Crystal, Symmetry, Case, Method, Remark, Result, expt.
monoclinic BiSbS3, P21/m, -, HSE06, -, calculated electronic band gap 1.81 eV, -
Y2CoTe6, Amm2, -, r2SCAN+rVV10, -, fraction of incident solar radiation absorbed by a flat surface 50 %; quasi-static Q_LSPR (−ε_1/ε_2) at 633 nm 0.00; reflectivity R(λ = 633 nm) 41 %, -
trigonal SrLuPt2P2, P-3m1, -, "r2SCAN, from the optical spectrum", -, Drude plasma frequency 4.14 eV, -
Pb2HgBr6, C2/m, -, optB86b-vdW, -, mean atomic volume 33.5 A^3/atom, -
Sc2IrIn, P4/mmm, -, r2SCAN, -, density ρ 8.42 g/cm^3; crystal binding energy relative to isolated atoms 5.23 eV per atom; density of states at the Fermi energy 0.508 per eV per atom, -
tetragonal ZrNbSi, I4/mmm, -, "PBEsol, at 300 K with vibrations", -, V(300 K) from PBEsol including phonons 17.79 A^3/atom, -
rhombohedral Mg2Pd2Sn, R-3m, pH: 7, "a Pourbaix diagram (r2SCAN, with tabulated energies of ions and oxides)", -, "energy above the Pourbaix hull at pH = 7 and E = 1.23 V 3.55 eV per atom; fraction of non-O, non-H atoms dissolved or released as gas at pH 7 and 1.23 V 40 %; volume ratio of oxygen-containing solid products to the parent phase at pH 7 and 1.23 V 1.0", -
orthorhombic potassium metaarsenite, Ama2, -, HSE06, -, electronic part of the relative permittivity (ε_el) 2.86; frequency of the lowest-lying optic mode at the zone centre 28 cm⁻¹; highest zone-centre phonon wavenumber with the longitudinal-optical (LO) correction 869 cm⁻¹, -
Ac2O3, P-3m1, -, r2SCAN+rVV10, -, magnetic moment 0.00 μB/atom, -
NaTlB2S6, P1, -, Slack's formula on r2SCAN+rVV10's elastic constants, -, lattice thermal conductivity at 300 K from the Slack model 0.9 W/m-K, -
trigonal SrGa2H2, P-3m1, -, r2SCAN, -, mean atomic volume 15.7 A^3/atom, volume 15.71 Å³/atom (diffraction)
rhombohedral Ni3CoO4, R-3m, -, r2SCAN+U, -, magnetic moment 0.12 μB/atom, -
TiCo2Ni, P4/mmm, -, r2SCAN, -, magnetic moment 0.45 μB/atom, -
cubic Pt2MnAl, Fm-3m, -, r2SCAN, the magnetic order is undecided, magnetic moment 0.00 μB/atom, -
monoclinic TeSeO4, P21, -, r2SCAN+rVV10, -, ΔH_f -0.90 eV per atom, -
orthorhombic Ba2ZnGe3, Imm2, -, r2SCAN+rVV10, -, magnetic moment 0.00 μB/atom, -
B2O3, P41212, -, r2SCAN+rVV10, -, magnetic moment 0.00 μB/atom, -
rhombohedral PtZrSe4, R-3m, temperature: 300, Boltzmann equation in r2SCAN+rVV10, -, "Tr(κ_L)/3 at 300 K from DFT (r2SCAN) and the Boltzmann transport equation 21.44 W/m-K; lattice thermal conductivity along the least conductive direction at 300 K (BTE, r2SCAN) 1.48 W/m-K; proportion of κ_L due to wave-like phonon tunnelling at 300 K (Boltzmann equation, r2SCAN) 1 %", -
monoclinic ZrTe2Br2, C2/m, -, HSE06, -, calculated lowest direct bandgap 0.82 eV, -
MgNi2RuB2, P6222, -, "a learned potential, at 300 K with vibrations, on a structure that the potential relaxed and DFT didn't", -, MLIP atomic volume at 300 K with phonon contributions 10.75 A^3/atom, -
trigonal barium perrhenate, P-3m1, -, HSE06, -, calculated electronic band gap 5.57 eV, -
tetragonal ordered CaMg0.5Cd0.5, P4/mmm, -, r2SCAN, -, ΔH_f -0.22 eV per atom, -
rhombohedral sodium metagallate, R-3m, -, r2SCAN, -, density ρ 5.04 g/cm^3, "NaGaO2 (β-NaFeO2 type, Pna21): density 3.91 g/cm³"
rhombohedral LaCrF6, R-3, -, r2SCAN, -, ΔH_f -3.76 eV per atom, -
rhombohedral NaBa3SbO6, R-3c, element: Sb, "r2SCAN, harmonic", -, "r2SCAN frequency of the lowest optical mode at Γ (negative values denote imaginary frequencies) 80 cm⁻¹; highest Γ-point phonon frequency without LO-TO splitting (r2SCAN) 609 cm⁻¹; ω_min at cell-doubling q-points (r2SCAN, negative if imaginary) 60 cm⁻¹; r2SCAN imaginary soft-mode frequency (most negative value, 0 if none) 0 cm⁻¹; ω_max (r2SCAN) 615 cm⁻¹; average phonon frequency (r2SCAN) 268 cm⁻¹", -
tetragonal K3Li2Au, P4/nmm, -, r2SCAN, -, density ρ 1.98 g/cm^3; crystal binding energy relative to isolated atoms 1.69 eV per atom; density of states at the Fermi energy 0.521 per eV per atom, -
LiCuMgS2, P3m1, -, r2SCAN, -, magnetic moment 0.00 μB/atom, -
tetragonal Lu2PS, P4/mmm, -, r2SCAN, -, ΔH_f -2.01 eV per atom, -
tetragonal Ca4GeS5, I4/mmm, -, "a calculation of effective masses (r2SCAN on HSE06's structure, without spin-orbit coupling)", or more, effective electron mass m_n* in the direction of largest mass 50 m_e; highest hole effective mass in any crystal direction 50 m_e, -
NaCl-type lanthanum monophosphide, -, -, HSE06, -, calculated electronic band gap 0.15 eV, -
trigonal Mn2NH, P-3m1, -, r2SCAN, -, mean atomic volume 8.5 A^3/atom, -
monoclinic Tl2(OH)Cl, P21/m, -, r2SCAN, -, magnetic moment 0.00 μB/atom, -